{"formula": "orthorhombic KV4O10", "sg": "Cmcm, no. 63", "xc": "r2SCAN+D3", "lattice constant a [Å]": 3.640, "lattice constant b [Å]": 11.457, "lattice constant c [Å]": 18.723, "experimental value": "a = 3.678, b = 11.612, c = 18.633 Å (diffraction, on the paper's own axes)"}
{"formula": "rock-salt strontium monosulfide", "sg": "Fm-3m, no. 225", "xc": "r2SCAN+D4", "static dielectric constant": 10.3, "experimental value": "static permittivity 9.4"}
{"formula": "vacancy-ordered double perovskite cesium hexabromostannate(IV)", "sg": "Fm-3m, no. 225", "case": "using the r2SCAN-rVV10 relaxed structure", "xc": "HSE06 hybrid DFT", "theoretical least direct gap [eV]": 2.36}
{"formula": "tetragonal FeSb2O4", "sg": "P4_2/mbc, no. 135", "xc": "HSE06+D3", "remark": "D3 may have made this false", "volume [Å³ per atom]": 15.3, "experimental value": "volume 15.60 Å³/atom (diffraction)"}